Simulation summary

| crystal | symmetry | system | theory | remark | result | measured |
|---|---|---|---|---|---|---|
| PtCu₂Al | F4̄3m | - | r2SCAN meta-GGA | - | lattice parameter along the a axis 5.937 Å; ρ 11.08 g/cm^3; average nearest-neighbor distance ⟨d_NN⟩ 2.571 Å | - |
| zinc-blende AlP | F-43m | +3.6% uniaxial strain along [111], other dimensions held | DFT (PBEsol) | - | lowest optical-branch frequency at the BZ center (negative for an imaginary mode) 407.1 cm^-1; ⟨ε_∞⟩ 8.420; n_∞ (orientational average) 2.902; extraordinary minus ordinary refractive index 0.047 | unstrained AlP (sphalerite, F-43m): electronic permittivity 7.5 (derived from refractive index measurements); unstrained AlP (zincblende, F-43m): refractive index 3 (298 K) |
| V3Se2 | I4/mmm | - | DFT-LDA | - | single-crystal elastic constant C33 59.59 GPa; single-crystal elastic constant C44 9.10 GPa; ν_VRH 0.280 | - |
| SnSTe | P6₃mc | uniaxial strain ∥ [11̄00]: +2%, transverse dimensions constant | rVV10 | - | DOS near E_F (about ±0.2 eV) 0.398 states/eV per atom; strain energy 1.841 meV atom⁻¹; uniaxial normal stress (compression negative) 1.130 GPa | - |
| wurtzite-derived Zn₂PN₃ | - | - | PET-MAD-S 1.6+D3(BJ) (machine-learned potential) | - | Tr(κ_L)/3 at 300 K 33.11 W/m-K; directionally averaged lattice thermal conductivity at 300 K without isotope scattering 35.52 W/m-K | - |
| LaTi2PdAu | I4mm | on the lattice of LaTi2PdRh | DFT (PBEsol) | - | DOS near E_F (about ±0.2 eV) 1.252 states/eV per atom | - |
| CaZrO₃ (calcium zirconium oxide) | R3c | - | DFT (PBEsol) | without LO-TO splitting | maximum zone-center phonon frequency (no LO-TO splitting) 759 cm^-1 | - |
| Te₂PtS₆ | C2/m | - | HSE06+D3(BJ) | - | formation enthalpy -0.15 eV per atom | - |
| In₂S₃ (indium sulphide) | R3̄c | under +3% shear between [0001] and [11̄00] | DD-r²SCANH | - | computed electronic band gap 1.77 eV | unstrained In2S3 (beta, tetragonal, I41/amd): band gap 2.0 eV (single crystal, optical absorption) |
| Zr₂Al | I4/mmm | - | revTPSS | - | formation enthalpy -0.30 eV per atom | - |
| Hg₃Se₂Cl₂ | I2₁3 | - | DFT-LDA | - | computed E_g^dir 1.709 eV | band gap 3.2 eV (diffuse reflectance) |
| MgZr₃Pt₂CuAl₂ | Amm2 | - | HSEsol | - | computed electronic band gap 0.00 eV | - |
| Sc₂InGa₃N₆ | P3̄m1 | - | HSE06+BSE | - | index of refraction at 589 nm (excitons included) 2.962 | - |
| HfCuSn | F-43m | - | PET-OMat-S (machine-learned potential) | without LO-TO splitting | maximum zone-center phonon frequency (no LO-TO splitting) 193 cm^-1 | - |
| NiSn2 | R-3m | on the lattice of AuSn2 | DFT-LDA | - | lowest optical-branch frequency at the BZ center (negative for an imaginary mode) -35.71 cm^-1 | - |
| Ta₃NbW₄ | Cmmm | - | OFR2 | - | computed electronic band gap 0.00 eV | - |
| Sr2Y2O5 | C2/m | - | DFT (PBEsol) | - | static k value 14.6 | - |
| LaCu₂Sn₃ | P6/mmm | at the lattice parameters of LaCu₂Ga₃ | DFT (PBEsol) | - | lowest optical-branch frequency at the BZ center (negative for an imaginary mode) -85.20 cm^-1 | - |
| CaZnSSe | P4̄m2 | - | r2SCAN meta-GGA | - | ρ 3.382 g/cm^3; average nearest-neighbor distance ⟨d_NN⟩ 2.510 Å; lattice parameter along the a axis 4.150 Å; length of lattice vector c 12.35 Å; mean Ca-site bond distance (CN = 4) 2.743 Å | - |
| MoAl | P4/nmm | - | r²SCAN+SOC | - | DOS near E_F (about ±0.2 eV) 0.449 states/eV per atom; mean Fermi velocity ⟨v_F⟩ 4.858 10⁵ m/s | - |
| Mg₂IrCu₃ | R3̄m | - | SevenNet-0 (machine-learned potential) | without LO-TO splitting | maximum zone-center phonon frequency (no LO-TO splitting) 295 cm^-1 | - |
| MgSr₂Al₇ | P4̄m2 | at the lattice parameters of MgLa₂Al₇ | r²SCAN+D3(BJ)-ATM | - | computed electronic band gap 0.00 eV | - |
| Ca₂Zn₂SiGe | P6̄m2 | - | PET-OMAD-S (machine-learned potential) | - | formation enthalpy -0.52 eV per atom | - |
| W₂Ti₂S₇Se | P3m1 | (0001)-plane biaxial strain: -1.5% | r²SCAN+D3(BJ) | - | relative change in the (0001) interplanar spacing 0.527 % | - |